DFT results

RbCsMgBrCl3 (I4mm)
functional: WC
remark: without LO-TO splitting
highest zone-center phonon frequency: 274 cm⁻¹

ZrRu2Sn (Fm-3m), +1% biaxial strain in the (001) plane
functional: rev-vdW-DF2
remark: without LO-TO splitting
highest zone-center phonon frequency: 203 cm⁻¹

BaSeSO6 (R3)
functional: rVV10
remark: without LO-TO splitting
highest zone-center phonon frequency: 1166 cm⁻¹

SnTe (Pnma), external pressure of 4 GPa
functional: LDA
remark: without LO-TO splitting
highest zone-center phonon frequency: 145 cm⁻¹

TiCr2 (Fd-3m)
functional: HSEsol
remark: without LO-TO splitting
highest zone-center phonon frequency: 423 cm⁻¹

AuGaS2 (P42/m)
functional: MACE-MPA-0 (machine-learned potential)
remark: without LO-TO splitting
highest zone-center phonon frequency: 328 cm⁻¹

Nb5Ag (P4/mmm), on the lattice of Nb5Cu
functional: HSE06
remark: without LO-TO splitting
highest zone-center phonon frequency: 249 cm⁻¹

Ca2PdH4 (I4/mmm)
functional: vdW-DF-cx
remark: without LO-TO splitting
highest zone-center phonon frequency: 1781 cm⁻¹

NiAgIn4 (P4/mmm), external pressure of 3 GPa
functional: HISS
remark: without LO-TO splitting
highest zone-center phonon frequency: 203 cm⁻¹

In3Se2S2 (C2/m)
functional: r2SCAN
remark: without LO-TO splitting
highest zone-center phonon frequency: 227 cm⁻¹

InAl3N2P2 (Cm)
functional: r2SCAN
remark: without LO-TO splitting
highest zone-center phonon frequency: 533 cm⁻¹

K2YO6I (Fm-3m), (001)-plane biaxial strain: +3%
functional: rVV10
remark: without LO-TO splitting
highest zone-center phonon frequency: 711 cm⁻¹

ordered BBr0.5I2.5 (Pm), external pressure of 8 GPa
functional: rVV10
remark: without LO-TO splitting
highest zone-center phonon frequency: 734 cm⁻¹

ordered Ga0.75Al0.25N (I-42m)
functional: CHGNet 0.3.0 (machine-learned potential)
remark: without LO-TO splitting
highest zone-center phonon frequency: 614 cm⁻¹

ZnIn6SiN8 (P-42m)
functional: PET-MAD-S 1.6 (machine-learned potential)
remark: without LO-TO splitting
highest zone-center phonon frequency: 754 cm⁻¹

rock-salt SnP (Fm-3m)
functional: r2SCAN
remark: without LO-TO splitting
highest zone-center phonon frequency: 113 cm⁻¹

SnO2 (Pbca), under biaxial strain of +1.5% in the (001) plane, other dimensions fixed
functional: SevenNet-l3i5 (machine-learned potential)
remark: without LO-TO splitting
highest zone-center phonon frequency: 628 cm⁻¹
experiment: unstrained SnO2 (rutile, P42/mnm): highest zone-centre phonon = 779.5 cm⁻¹ (powder, 80 K, Raman spectroscopy)

Nb9Fe2Ru (C2/m)
functional: r2SCAN
remark: without LO-TO splitting
highest zone-center phonon frequency: 269 cm⁻¹

stannite Cu2HgSiTe4, ε_[100] = +0.8%, uniaxial
functional: PBEsol
remark: without LO-TO splitting
highest zone-center phonon frequency: 347 cm⁻¹

GaNbO4 (Pnc2)
functional: PBEsol
remark: without LO-TO splitting
highest zone-center phonon frequency: 835 cm⁻¹

SrZnO2 (R-3m)
functional: SevenNet-l3i5 (machine-learned potential)
remark: without LO-TO splitting
highest zone-center phonon frequency: 780 cm⁻¹

ScCo2Sn (Fm-3m)
functional: HSE06
remark: doubtful; without LO-TO splitting
highest zone-center phonon frequency: 259 cm⁻¹

SnPbS2 (R-3m)
functional: PBEsol
remark: without LO-TO splitting
highest zone-center phonon frequency: 227 cm⁻¹

ZrTi4VN6 (R3)
functional: PET-OMat-S (machine-learned potential)
remark: without LO-TO splitting
highest zone-center phonon frequency: 681 cm⁻¹

NaCl-type InAs, (001)-plane biaxial strain: -1%
functional: HISS
remark: without LO-TO splitting
highest zone-center phonon frequency: 125 cm⁻¹
experiment: unstrained InAs (F-43m): highest zone-centre phonon = 215 cm⁻¹ (polycrystal, far-infrared reflectivity)

SiH3Cl (Pmn21)
functional: r2SCAN+D3(BJ)
remark: without LO-TO splitting
highest zone-center phonon frequency: 2289 cm⁻¹

MgZrIrMn (F-43m)
functional: r2SCAN
remark: without LO-TO splitting
highest zone-center phonon frequency: 293 cm⁻¹

Sn3Ge2C (I-4m2), ε_[001] = -2%, uniaxial
functional: PET-OMAD-S (machine-learned potential)
remark: without LO-TO splitting
highest zone-center phonon frequency: 446 cm⁻¹

BaNiGa (P63/mmc)
functional: PBEsol
remark: without LO-TO splitting
highest zone-center phonon frequency: 208 cm⁻¹

LaZrCo2Si2 (P-3m1), under biaxial strain of -3% in the (0001) plane, other dimensions fixed
functional: r2SCAN
remark: without LO-TO splitting
highest zone-center phonon frequency: 366 cm⁻¹

SrLiCu2 (R-3m)
functional: MACE-MPA-0 (machine-learned potential)
remark: without LO-TO splitting
highest zone-center phonon frequency: 385 cm⁻¹

MnPtCu2 (I4/mmm), +4.5% uniaxial deformation along [110], cell otherwise fixed
functional: PET-OMat-S (machine-learned potential)
remark: without LO-TO splitting
highest zone-center phonon frequency: 206 cm⁻¹